First-principles data

Crystal; Space group; Functional; Result; observed
PbSr5P2; I4/mcm; DFT-HSE06; calculated SOC-corrected band gap 0.00 eV; -
GaPdRhNi; F-43m; DFT-r2SCAN; "imaginary part of the interband dielectric function at 0.5 eV 47; imaginary part of the interband dielectric function at 0.75 eV 26; imaginary part of the interband dielectric function at 1 eV 28; imaginary part of the interband dielectric function at 1.25 eV 29; imaginary part of the interband dielectric function at 1.5 eV 25; imaginary part of the interband dielectric function at 2 eV 27"; -
VTa2S6; C2/m; r2SCAN+rVV10; "C44 37.8 GPa; C55 37.8 GPa; C66 29.6 GPa; C15 15.3 GPa; C25 3.7 GPa; C35 27.8 GPa"; -
Zn3Cu; Cmcm; DFT-r2SCAN; "imaginary part of the interband dielectric function at 3 eV 18; imaginary part of the interband dielectric function at 5 eV 4.3"; -
Zr2PdAu; Pmc21; DFT-r2SCAN; "C11 212 GPa; C12 122 GPa; C13 127 GPa; C22 216 GPa; C23 124 GPa; C33 148 GPa"; -
PtRhNi2Ge2; P4mm; DFT-r2SCAN; absorptive part ε2 of the interband dielectric function averaged from 800 to 2500 nm 25; -
Cu6PtPdBa2; R-3m; DFT-r2SCAN; "absolute value of eQV_zz/h at the copper nucleus 39.0 MHz; highest-frequency Cu NQR line 21.1 MHz"; -
V5MnCl12; C2/m; r2SCAN+U+rVV10 shifted to the HSE06 gap; "index of refraction at 589 nm for light polarized perpendicular to the ab-plane 1.85; refractive index for 589 nm light polarised at an angle of 30° to the a-axis 1.93; n (λ = 589 nm, E at 30° to b) 1.94"; -
In5Zn3; Cmmm; DFT-r2SCAN; "Fermi-level DOS projected onto Zn 3d orbitals (per eV per Zn atom) 0.008; Fermi-level DOS projected onto In 5s orbitals (per eV per In atom) 0.11; Fermi-level DOS projected onto In 5p orbitals (per eV per In atom) 0.35"; -
AlZnAg2Sr; Imm2; DFT-r2SCAN; K0 60 GPa; -
InBiTe2; R3m; r2SCAN+rVV10; "shear modulus of elasticity 14.2 GPa; Young's modulus E 36.2 GPa; Poisson's ratio 0.28; ρ 7.03 g/cm³; K 27.0 GPa; universal anisotropy index A^U 0.39"; -
PuBaLiO5; C2/c; r2SCAN+U; "per-atom electron population of the occupied O(2p) states 4.7; oxygen 2p band centre (filled states only, valence band top at zero) -2.03 eV"; -
Ga2Au2Sr; I4/mmm; DFT-r2SCAN; "per-atom electron population of the occupied Au(5d) states 9.6; centre of gravity of the occupied Au 5d states with respect to the Fermi energy -4.91 eV; per-atom electron population of the occupied Ga(4s) states 1.4; centre of gravity of the occupied Ga 4s states with respect to the Fermi energy -6.50 eV; per-atom electron population of the occupied Ga(4p) states 2.6; centre of gravity of the occupied Ga 4p states with respect to the Fermi energy -2.99 eV"; -
Y2IrGe6; Cmce; DFT-r2SCAN; "Fermi-level DOS projected onto Y 4d orbitals (per eV per Y atom) 0.36; Fermi-level DOS projected onto Ir 5d orbitals (per eV per Ir atom) 0.21; Fermi-level DOS projected onto Ge 4s orbitals (per eV per Ge atom) 0.015; Fermi-level DOS projected onto Ge 4p orbitals (per eV per Ge atom) 0.13"; -
HgSrGeSe4; Ama2; r2SCAN+rVV10; "hole effective mass along b 0.32 m₀; hole mass parallel to the c-axis 0.91 m₀; hole effective mass along the a axis 2.4 m₀"; -
rock salt YbO; -; DFT-HSE06; "calculated min. direct gap 0.74 eV; calculated SOC-corrected band gap 0.00 eV"; YbO (Fm-3m): band gap = 0.25 eV (film, optical absorption)
La2B3Cl; P-6m2; DFT-r2SCAN; K0 76 GPa; -
Ga2Cu2Ni3; C2/m; DFT-r2SCAN; "shortest Ni–Ga distance 2.41 Å; first-neighbor distance r(Ni–Ni) 2.48 Å; first-neighbor distance r(Cu–Cu) 2.52 Å"; -
YNH15B3; Cmc2_1; r2SCAN+rVV10 shifted to the HSE06 gap; "refractive index na at 589 nm 1.69; refractive index at 589 nm for light polarized along b 1.70; n (E ∥ c, λ = 589 nm) 1.67"; -
Bi8AuPt3; R-3; r2SCAN+rVV10; "plasma frequency ωp 3.76 eV; Fermi velocity vF (rms) 6.36 ×10⁵ m/s; electrical resistivity times electron MFP 23.8 ×10⁻¹⁶ Ω m²; lowest Drude plasma frequency 3.73 eV; maximum plasma frequency 3.81 eV; figure of merit ρλ along the optimal transport axis 23.6 ×10⁻¹⁶ Ω m²"; -
Hg2SiF8; C2/m; DFT-r2SCAN; me* 0.53 m₀; -
SnIn12Ca3; P4/mmm; DFT-r2SCAN; "per-atom electron population of the occupied In(5s) states 1.3; centre of gravity of the occupied In 5s states with respect to the Fermi energy -4.93 eV; per-atom electron population of the occupied In(5p) states 2.0; centre of gravity of the occupied In 5p states with respect to the Fermi energy -2.96 eV; per-atom electron population of the occupied Sn(5s) states 1.6; centre of gravity of the occupied Sn 5s states with respect to the Fermi energy -6.33 eV"; -
NaVCl4; C2/c; r2SCAN+U+rVV10; volume 23.8 Å³/atom; -
ZnIr2Sc4; R-3m; DFT-r2SCAN; "reflectivity (450 nm) 38 %; reflectivity (550 nm) 42 %; reflectivity (633 nm) 47 %; reflectivity (650 nm) 47 %"; -